We ran rigid-ion Morse (force field) on cuprite Cu2O (uniaxial [111] strain of +1.5%) and found that its mean atomic volume is 13.0 Å³/atom. When unstrained Cu2O (Pn-3m) is measured, the volume is 12.97 Å³/atom (diffraction). When Ag3Mg2Y (P4/mmm) (fixed Mg2YPd3 cell) is calculated with PBEsol, the electronic DOS in a window of about ±0.2 eV centered on the Fermi energy is 0.569 states/eV per atom, the ħω_p (directional average) is 5.822 eV, the ħω_p,ab is 6.231 eV, the Drude plasma energy ħω_p along the c axis is 4.904 eV, the (ρλ)_avg over directions is 11.38 10⁻¹⁶ Ω m² and the in-plane ρ0 × λ (⊥ c) is 10.47 10⁻¹⁶ Ω m². We ran PBEsol on CdS (R3m) (remark: doubtful) and found that its static εr is 9.7. In the lab, CdS (P63mc) shows a static permittivity of 9.5 (298 K). We ran PBEsol on Eu2FeH6 (Fm-3m) and found that its lowest optical phonon frequency at Γ (imaginary shown as negative) is 109.6 cm^-1. When ordered Ga0.75Al0.25As0.25Sb0.75 (P3m1) (ε = -3% along [11-20], all other strain components zero) is calculated with PET-OMAD-S (machine-learned potential) (remark: without LO-TO splitting), the highest optical phonon frequency at Γ is 332 cm^-1. When I2PtTe (P2_1/m) is calculated with SCAN+rVV10, the harmonic average of the effective mass of holes over crystal directions is 0.669 m₀. We ran PBEsol on TaRhCo (P63/mmc) (+3% biaxial strain in the (0001) plane, other dimensions held) and found that its lowest optical phonon frequency at Γ (imaginary shown as negative) is 70.10 cm^-1. When PdTa2 (I4/mcm) is calculated with r2SCAN+rVV10, the formation energy from the elements is -0.09 eV/atom. When O2S (P2_12_12_1) (at a pressure of 4 GPa) is calculated with HSE06+D3(BJ), the theoretical smallest direct gap is 4.121 eV. When NW (Pnma) is calculated with r²SCAN, the vt (polycrystal) is 3.672 km s⁻¹ and the Debye temperature (elastic) is 559.4 K. When Nb4S3Se5 (P3m1) (+2.4% uniaxial strain along [1-100]) is calculated with optB86b-vdW, the electronic DOS in a window of about ±0.4 eV centered on the Fermi energy is 0.738 states/eV per atom. When AlNaS2 (I-42d) is calculated with PBEsol, the formation energy from the elements is -1.22 eV/atom.